tetragonal NbAlW<sub>2</sub>Ru<sub>4</sub>Co<sub>8</sub> (I4mm, no. 107) by PBEsol → volume 12.1 A^3/atom
γ-GeSe by r2SCAN+rVV10 → volume 23.7 A^3/atom; vs measured: GeSe (Pnma): volume = 22.57 Å³/atom (diffraction)
monoclinic ordered Ta<sub>0.5</sub>Nb<sub>0.5</sub>C (Cm, no. 8) by PBEsol → volume 11.0 A^3/atom
tetragonal BaMg<sub>2</sub>LaFe (P4/mmm, no. 123), Pmmm-ordered by PBEsol → volume 27.2 A^3/atom
Na2PtS2 (Immm), -1.6% uniaxial strain along [010] by r2SCAN → volume 19.6 A^3/atom
trigonal Cd<sub>3</sub>ZnS<sub>3</sub>Te (P3m1, no. 156), -2% [11-20] uniaxial strain by SevenNet-0+D3(BJ) (machine-learned potential) → volume 25.6 A^3/atom
tetragonal Sc<sub>2</sub>CdGa<sub>2</sub> (P4/mbm, no. 127) by SevenNet-l3i5 (machine-learned potential) → volume 20.1 A^3/atom
tetragonal Nb<sub>3</sub>MoRu<sub>2</sub> (P4/mmm, no. 123), +1.5% [001] uniaxial strain by PET-OMAD-S (machine-learned potential) → volume 15.8 A^3/atom
Ta2Rh2In (I4/mmm) by MACE-MPA-0 (machine-learned potential) → volume 17.2 A^3/atom
hexagonal TiPdGe (P-62m, no. 189), +2.4% [0001] uniaxial strain by r2SCAN → volume 15.7 A^3/atom; vs measured: unstrained TiPdGe (P-62m): volume = 15.52 Å³/atom (293 K, diffraction)
orthorhombic Ta<sub>3</sub>Rh<sub>5</sub> (Cmmm, no. 65), (010) in-plane biaxial strain of -2.4% by PET-OMat-S (machine-learned potential) → volume 15.2 A^3/atom
cubic Ag<sub>3</sub>AsO<sub>4</sub> (P-43n, no. 218) by PET-MAD-S 1.6 (machine-learned potential) → volume 14.5 A^3/atom; vs measured: volume = 14.31 Å³/atom (diffraction)